crystal & space group & case & measured & functional & remark & result \\
\hline
MnSb2F12 & - & 2D sheet & - & GGA-PBEsol & - & maximum local spin moment 4.138 Bohr magnetons \\
Ti5Ga4 & P63/mcm & - & volume 16.21 Å³/atom (diffraction) & GGA-PBEsol & - & cell volume per atom 16 A^3/atom \\
cubic antiperovskite Na3OCl & - & biaxial ε_∥ = +1%, (111) plane & - & PBEsol+D3(BJ) & - & calculated direct band gap 2.164 eV \\
tetragonal TlKMnF4 & I4mm & - & - & PBEsol+U & - & net magnetization 0.7 μ_B/atom \\
boron antimonide & - & 2D sheet & - & SevenNet-0 (machine-learned potential) & - & lowest ω_opt(Γ) (< 0 if imaginary) 43.56 cm⁻¹ \\
C14 Laves phase TiFe2 & - & +2% equibiaxial strain in (11-20), other strain components zero & - & GGA-PBEsol & - & calculated band gap 0.0 eV \\
rhombohedral AgScF4 & R-3m & at the lattice parameters of NaScF4 & - & GGA-PBE & - & lowest ω_opt(Γ) (< 0 if imaginary) 78.50 cm⁻¹ \\
c-boron nitride & - & +2% equibiaxial strain in (001), other strain components zero & BN (hexagonal (h-BN), P63/mmc): smallest direct gap 6.4 eV (film, 300 K, photocurrent spectroscopy) & GW (G0W0 from LDA) & - & calculated direct band gap 10.53 eV \\
Hf2Ni2Sn & P4/mbm & +0.5% uniaxial strain along [001] & - & SevenNet-0 (machine-learned potential) & - & cell volume per atom 17 A^3/atom \\
tetragonal CoNi2Al2 & I4/mmm & - & - & GGA-PBE & - & a-axis lattice constant 2.830 Å; cell parameter along the c axis 14.54 Å; volumetric mass density 6.570 g/cm3; mean nearest-neighbor separation 2.451 Å \\
trigonal SnGeSi2O8 & P3 & - & - & r2SCAN meta-GGA & - & directionally averaged hole effective mass (harmonic mean) 2.555 m0 \\
orthorhombic ruthenium diboride & - & biaxial ε_∥ = +2.4%, (001) plane & - & r2SCAN meta-GGA & - & lowest ω_opt(Γ) (< 0 if imaginary) 127.9 cm⁻¹ \\
monoclinic WGeSiO6 & P2 & - & - & r2SCAN meta-GGA & - & heat of formation -2.1 eV atom⁻¹ \\
monoclinic hafnium zirconate & Pc & biaxial ε_∥ = -1%, (001) plane & - & HSE06 hybrid DFT & - & calculated band gap 5.7 eV \\
divanadium pentoxide & - & 2D sheet, +1.5% equibiaxial in-plane strain & - & HSEsol & - & calculated band gap 2.8 eV \\
cubic indium metal & I-43d & - & - & optB88-vdW & - & density of states N(E) averaged over approximately E_F ± 0.2 eV 0.589 states/eV per atom \\
hexagonal Ca2H3PO6 & P-62m & - & - & GGA-PBEsol & doubtful: the cell is unstable against strain in DFT & elastic constant C11 111.2 GPa; elastic constant C12 69.99 GPa; elastic constant C13 33.56 GPa; elastic constant C33 115.8 GPa; elastic constant C44 -62.05 GPa \\
kesterite-type copper zinc tin sulphide & - & biaxial ε_∥ = +1%, (001) plane & - & GGA-PBEsol & - & lattice strain Δd/d_0 of the (001) planes -1.290 % \\
monoclinic Ti8Si7Ge & P2/m & uniaxial strain ε = -1.2% along [100] & - & PET-OMAD-S (machine-learned potential) & - & cell volume per atom 14 A^3/atom \\
trigonal PbGa4Te7 & P-3m1 & - & - & PBE+D3 & - & calculated band gap 0.0 eV \\
Mn3Sn & P63/mmc & +1.6% biaxial strain in the (0001) plane & - & GGA-PBEsol & - & net magnetization 1.3 μ_B/atom \\
monoclinic CrSeO4 & C2/c & - & - & GGA-PBEsol & doubtful & directionally averaged hole effective mass (harmonic mean) 3.171 m0 \\
rhombohedral NiZnTe2 & R3m & - & - & DFT-LDA & - & density of states N(E) averaged over approximately E_F ± 0.2 eV 0.745 states/eV per atom; average band velocity magnitude at E_F 4.655 10⁵ m/s \\
spinel zinc thiochromite & Fd-3m & uniaxial ε_[001] = -1.5%, ε_⊥ = 0 & unstrained ZnCr2S4 (Fd-3m): saturation moment per atom 0.8571 μB (single crystal, in a saturating field, 1.5 K, pulsed-field magnetisation) & GGA-PBE & - & net magnetization 0.9 μ_B/atom \\